DFT results

MoTaS2Se2 in P-6m2, no. 187 by r2SCAN+D3(BJ) → volume per atom 20 A^3/atom
SnAuLi2 in F-43m, no. 216 by DFT-PBEsol → volume per atom 17 A^3/atom; vs measured: volume 16.68 Å³/atom (diffraction)
GaIn2Sb3 in Cm, no. 8 by MACE-MPA-0 (machine-learned potential) → volume per atom 34 A^3/atom
ZnHg2Te3 in Imm2, no. 44, +1% uniaxial deformation along [010] by DFT-PBE → volume per atom 34 A^3/atom
BeBrF in Ima2, no. 46 by PBE+D3(BJ) → volume per atom 22 A^3/atom
GeSi5N8 in Pm, +3% biaxial strain in the (010) plane by PET-MAD-S 1.6 (machine-learned potential) → volume per atom 11 A^3/atom
NiAs-type MoN in P63/mmc, no. 194 by DFT (LDA) → volume per atom 10 A^3/atom; vs measured: MoN (P63mc): volume 10.01 Å³/atom (diffraction)
ordered GeS0.5Se0.5 in R-3m, no. 166 by DFT-PBEsol → volume per atom 20 A^3/atom
Sn3HfO8 in I-42m, no. 121 by DFT-PBE → volume per atom 12 A^3/atom
TiSrSi2 in Pmc21, no. 26, at 4 gigapascals by DFT-PBEsol → volume per atom 20 A^3/atom
GaSbP2 in P-4m2, no. 115 by DFT-PBEsol → volume per atom 24 A^3/atom
Co5Ag6Cu in P3m1, -1.2% biaxial strain in the (10-10) plane by EAM (force field) → volume per atom 14 A^3/atom
PbSi4C5 in R3m by GFN1-xTB (tight binding) → volume per atom 12 A^3/atom
LaB6 in Pm-3m, no. 221, -1.5% uniaxial deformation along [001] by DFT-r2SCAN → volume per atom 10 A^3/atom; vs measured: unstrained LaB6 (Pm-3m): volume 10.26 Å³/atom (diffraction)
NiCo3Si8 in C2/m, no. 12, +1% uniaxial deformation along [010] by GFN1-xTB (tight binding) → volume per atom 14 A^3/atom
KB3C5 in Amm2, no. 38 by SevenNet-l3i5 (machine-learned potential) → volume per atom 14 A^3/atom